crystal	symmetry	case	experiment	theory	remark	result
Al2Cu3Au2	-	thin (001)-oriented layer, approximately 13 Å thick, indexed in the ordered unit cell, with Ga on the outermost Al sites	-	DFT-PBEsol	-	density of states within about 0.2 eV of the Fermi energy 0.389 states/eV per atom
Bi2SrBa3S	Immm	-	-	r²SCAN+SOC	doubtful: the cell and its end members may not have kept one structure	energy of mixing ΔE_mix (reference states: Sr4Bi2S and Ba4Bi2S, both in space group I4/mmm) -29.68 meV per atom
Sc8CN3	R-3m	-	-	DFT-r2SCAN	-	a-axis length 6.504 Å; lattice parameter c 16.14 Å
La4As3Se	P2/c	neutral As vacancy (site 2 of 3), 32-atom cell, from the pure elements	-	DFT-HSE06	doubtful: it includes the strain energy of another functional's geometry	energy of formation 4.19 eV
MoMgF6	C2/m	two-dimensional (2D) nanosheet, number of layers: 1	-	HSE03	-	calculated electronic band gap 1.97 eV
Sc2NO	R-3m	neutral Vac_O defect, 28-atom supercell	-	DFT-PBEsol	-	density of states within about 0.4 eV of the Fermi energy 0.270 states/eV per atom
BiNa3O4	P2/c	-	volume = 13.08 Å³/atom (diffraction)	DFT-r2SCAN	-	V/N 12.9 Å³ per atom
parkerite-type Bi2Rh3Se2	-	P_Se defect, doped with 25% phosphorus	-	DFT-PBEsol	-	density of states within about 0.4 eV of the Fermi energy 0.484 states/eV per atom
Mo3VS5Se3	P3m1	neutral S vacancy (site 2 of 5), 36-atom cell, from the pure elements	-	DFT-r2SCAN	doubtful: it includes the strain energy of another functional's geometry	energy of formation 3.17 eV
C15 V2Ta	-	Nb_Ta defect, 1-in-8 replacement	-	r²SCAN+rVV10	-	ΔE_sub 0.20 eV
AgAlS2	P3m1	Ti substituting for Ag, 1 in 9	undoped AgAlS2 (I-42d): band gap = 3.13 eV (single crystal, room-temperature gap)	DD-r²SCANH	-	calculated widest DOS gap near the Fermi level EF 1.546 eV; calculated energy of the lowest unoccupied state relative to the highest occupied state 1.039 eV; cell spin magnetic moment 3 Bohr magnetons; maximum atom-resolved spin moment 1.871 Bohr magnetons
VTiO4 (001) surface	P21/m	17.9 Å thick	-	DFT-r2SCAN	-	magnetic moment per atom 0.17 μ_B/atom
Sn2Nb (001) surface	I4/mmm	4.6 Å thick	-	DFT-PBEsol	-	density of states within about 0.2 eV of the Fermi energy 1.254 states/eV per atom
Au5Ni (100) surface	C2/m	8.7 Å thick	-	DFT-PBEsol	-	surface energy 1.16 J/m2
Co2MnTi	P4/mmm	-	-	PET-OMat-S (machine-learned potential)	doubtful: the cell and its end members may not have kept one structure	energy of mixing ΔE_mix (reference states: TiCo and MnCo, both in space group Pm-3m) -72.29 meV per atom
MoNb2TaAs8	Pm	-	-	DFT (LDA)	-	density of states within about 0.4 eV of the Fermi energy 0.344 states/eV per atom
Ru2MoNb3	Cmmm	-	-	DFT-PBEsol	-	Debye temperature derived from elastic moduli 400.5 K
Pb4Sr2Te3Se3	C2/m	-	-	DFT-HSE06	-	calculated electronic band gap 1.56 eV
CoIrTa (10-10) surface	P63/mmc	11.0 Å thick	-	PET-OMat-S (machine-learned potential)	-	surface energy 2.40 J/m2
Au2BrI	P42cm	sheet, 4 layers	-	DFT-r2SCAN	doubtful	ionization potential (IP) 3.50 eV
CrGaSe3	Cmc21	sheet, 1 layer	-	DFT (LDA)	-	maximum atom-resolved spin moment 3.313 Bohr magnetons
In2Ga6Se7S	P3m1	neutral Se vacancy (site 6 of 7), 48-atom cell, from the pure elements	-	PET-OMat-S+D3(BJ) (machine-learned potential)	-	energy of formation 2.84 eV
Al2Zn2Au5 (010) surface	C2/m	4.4 Å thick	-	GAM	doubtful: it includes the strain energy of another functional's geometry	surface energy 0.67 J/m2
ZnPt4Ca2Si3	P-4m2	neutral Vac_Pt defect (site 1 of 3), pure-element reservoirs, 40-atom supercell	-	PET-MAD-S 1.6 (machine-learned potential)	-	energy of formation 1.60 eV